DFT results

According to the study of a defect in HSE06 (with r2SCAN's lattice and size correction), Pt on Mg's site in Mg3CdS4 (space group P-43m) has a depth of the defect donor level from the conduction band edge (HSE06 hybrid functional) of 2.51 eV, a HSE06 defect acceptor level above the VBM of 2.40 eV and a deepest defect level from the nearest band edge (HSE06) of 1.38 eV.
At the the study of a defect (r2SCAN, along one configuration coordinate) level, a Pd dopant on an In site (PdIn) in indium(II) sulfide (space group Pnnm) shows a defect luminescence FWHM at room temperature of 0.32 eV and a defect electron-phonon coupling strength (Huang-Rhys S) of 13.1.
According to DFT-r2SCAN, ZrPt2Cu (space group Pmmn) has a formation energy from the elements of -0.90 eV atom⁻¹.
At the DFT-r2SCAN level, interstitial N in Hf3Ir (space group I-42m) shows a N binding energy (one added atom) of 3.07 eV, an effective volume of one added nitrogen atom of 10.5 Å3 and a net spin moment change of the simulation cell after inserting one nitrogen atom of -1.08 μB.
According to DFT-r2SCAN, a neutral vacant Sr site (VSr) in LiSr3Pd (space group P-1) has a ΔM_tot per vacancy of 0.15 μB.
At the r2SCAN+rVV10 level, the (3 1 0) facet of Ag2CdGeTe2Se2 (space group C2) shows a surface energy of 0.41 J m-2.
According to r2SCAN+rVV10, the (21-30) facet of Th2ReAl3 (space group P63/mmc) has a work function of 3.60 eV.
At the DFT-r2SCAN level, strontium titanium trioxide (space group R-3) shows a magnetization M of 0.00 μB per atom.
According to r2SCAN+rVV10, BaSc2Te4 (space group Pnma) has an energy cost of the most favourable interchange of two atoms of different species of 2.84 eV.
According to r2SCAN+rVV10, sodium lanthanum disulfide (space group I41/amd) has a cell volume per atom of 25.1 Å³ per atom.
According to DFT-r2SCAN, Mn2Ga5 (space group P4/mbm) (remark: the magnetic order is undecided) has a magnetization M of 0.73 μB per atom. Experiment gives Mn2Ga5 (P4/mbm) a saturation moment per atom of 0.3871 μB (magnetisation measurement).
According to PBE0, LiY(SeO4)2 (space group I-4) (remark: without LO-TO splitting) has a highest phonon wavenumber at q = 0 (without LO–TO splitting) of 887 cm⁻¹.
At the the study of adsorption in HSE06 (starting from r2SCAN's structures) level, the (100) surface of Ca2Zr3O8 (space group C2/m) (slab: large) shows an E_ads(F) from HSE06 of 1.953 eV.
According to DFT-r2SCAN, the (1 0 0) facet of NiSi2P3 (space group Imm2) (non-spin-polarized) has a work function of 5.32 eV.
According to r2SCAN+rVV10, ZnAlSbTe (space group Pmn21) has a weighted surface energy of the Wulff shape of 0.54 J m-2 and an equilibrium crystal shape (ECS) flatness of 1.44.
According to RPBE, the (110) surface of Fe4Co5 (space group I4/mmm) (remark: on (110), O next to Fe, H to Co and Fe) has an activation barrier E_a for dissociating gaseous H2O on the surface, calculated with the RPBE functional of 0.58 eV, a dissociation barrier of adsorbed H2O (RPBE) of 0.77 eV and a transition-state energy E_TS for dissociative adsorption of H2O with the RPBE functional of 0.58 eV.